First-principles data

PBE run on cubic gallium phosphide (remark: without LO-TO splitting) finished: highest phonon wavenumber at q = 0 (without LO–TO splitting) = 345 1/cm; vs expt.: highest zone-centre phonon = 365 cm⁻¹ (zincblende, quoted experimental phonon frequency)
PBEsol run on Mg2C (dimagnesium carbide) in Fm-3m, -3.6% [001] uniaxial strain, lateral dimensions fixed (remark: without LO-TO splitting) finished: highest phonon wavenumber at q = 0 (without LO–TO splitting) = 435 1/cm
MACE-MPA-0+D3(BJ) (machine-learned potential) run on Hf4S7Se in P3m1 (remark: without LO-TO splitting) finished: highest phonon wavenumber at q = 0 (without LO–TO splitting) = 329 1/cm
GFN1-xTB (tight binding) run on B2NP in R3m, ε_biax = +1% in the (0001) plane (remark: without LO-TO splitting) finished: highest phonon wavenumber at q = 0 (without LO–TO splitting) = 946 1/cm
PBEsol run on AlInSb2 in P3m1, ε_biax = -1% in the (0001) plane (remark: without LO-TO splitting) finished: highest phonon wavenumber at q = 0 (without LO–TO splitting) = 308 1/cm
SevenNet-0 (machine-learned potential) run on NiPtCoMn in Pmmm (remark: without LO-TO splitting) finished: highest phonon wavenumber at q = 0 (without LO–TO splitting) = 208 1/cm
PBE run on Zn3Cd2Se2Te3 in R3m (remark: without LO-TO splitting) finished: highest phonon wavenumber at q = 0 (without LO–TO splitting) = 190 1/cm
PBE+D3(BJ) run on δ-GaSe in P63mc, -1.2% biaxial strain in the (0001) plane (remark: without LO-TO splitting) finished: highest phonon wavenumber at q = 0 (without LO–TO splitting) = 308 1/cm; vs expt.: unstrained GaSe (ε, P-6m2): highest zone-centre phonon = 308 cm⁻¹ (298 K, A1' mode, Raman)
LDA run on CaNa2H2Cl2 in P4/mmm (remark: without LO-TO splitting) finished: highest phonon wavenumber at q = 0 (without LO–TO splitting) = 1615 1/cm
PBEsol+D3 run on RbMg2AsSe in I-4m2, -1.5% biaxial strain in the (001) plane (remark: without LO-TO splitting) finished: highest phonon wavenumber at q = 0 (without LO–TO splitting) = 331 1/cm
PBEsol run on WN (tungsten mononitride) in P6_3mc, under biaxial strain of -3.6% in the (0001) plane, other dimensions fixed (remark: without LO-TO splitting) finished: highest phonon wavenumber at q = 0 (without LO–TO splitting) = 816 1/cm
PBEsol run on SnSSe, sheet, +2% biaxial strain in its plane (remark: without LO-TO splitting) finished: highest phonon wavenumber at q = 0 (without LO–TO splitting) = 313 1/cm
PBEsol run on CaZn3S4 in P3m1 (remark: without LO-TO splitting) finished: highest phonon wavenumber at q = 0 (without LO–TO splitting) = 374 1/cm
PBE run on Al5InN6 in R32 (remark: without LO-TO splitting) finished: highest phonon wavenumber at q = 0 (without LO–TO splitting) = 786 1/cm
GFN1-xTB (tight binding) run on CSi3 in R3m (remark: without LO-TO splitting) finished: highest phonon wavenumber at q = 0 (without LO–TO splitting) = 636 1/cm
vdW-DF-cx run on Mo2Ba3O7 in I4/mmm (remark: without LO-TO splitting) finished: highest phonon wavenumber at q = 0 (without LO–TO splitting) = 611 1/cm
MACE-MPA-0 (machine-learned potential) run on TiHfPb2O6 in P4/mmm (remark: without LO-TO splitting) finished: highest phonon wavenumber at q = 0 (without LO–TO splitting) = 718 1/cm
PET-OMAD-S (machine-learned potential) run on Au3Cu in Pm-3m, +2% uniaxial strain along [001], other dimensions held (remark: without LO-TO splitting) finished: highest phonon wavenumber at q = 0 (without LO–TO splitting) = 156 1/cm
MACE-MPA-0 (machine-learned potential) run on Fe2HfC in Fm-3m (remark: without LO-TO splitting) finished: highest phonon wavenumber at q = 0 (without LO–TO splitting) = 196 1/cm
MACE-MPA-0 (machine-learned potential) run on Ge2ZrSiO6 in Amm2 (remark: without LO-TO splitting) finished: highest phonon wavenumber at q = 0 (without LO–TO splitting) = 847 1/cm
r2SCAN run on Ga3InAs2Sb2 in P3m1, ε_biax = +2.4% in the (0001) plane (remark: without LO-TO splitting) finished: highest phonon wavenumber at q = 0 (without LO–TO splitting) = 242 1/cm
Tersoff (force field) run on GeSi2 in P-3m1, ε_biax = +1.2% in the (0001) plane (remark: without LO-TO splitting) finished: highest phonon wavenumber at q = 0 (without LO–TO splitting) = 513 1/cm
GFN1-xTB (tight binding) run on SiGe in P6_3/mmc, uniaxially strained by -2.4% along [11-20] (remark: without LO-TO splitting) finished: highest phonon wavenumber at q = 0 (without LO–TO splitting) = 390 1/cm; vs expt.: Si0.5Ge0.5 (diamond-type random alloy, Fd-3m): highest zone-centre phonon = 490 cm⁻¹ (film, 300 K, Raman scattering)
PBE+D3(BJ) run on 1T-platinum diselenide, ε_biax = -2% in the (0001) plane (remark: without LO-TO splitting) finished: highest phonon wavenumber at q = 0 (without LO–TO splitting) = 220 1/cm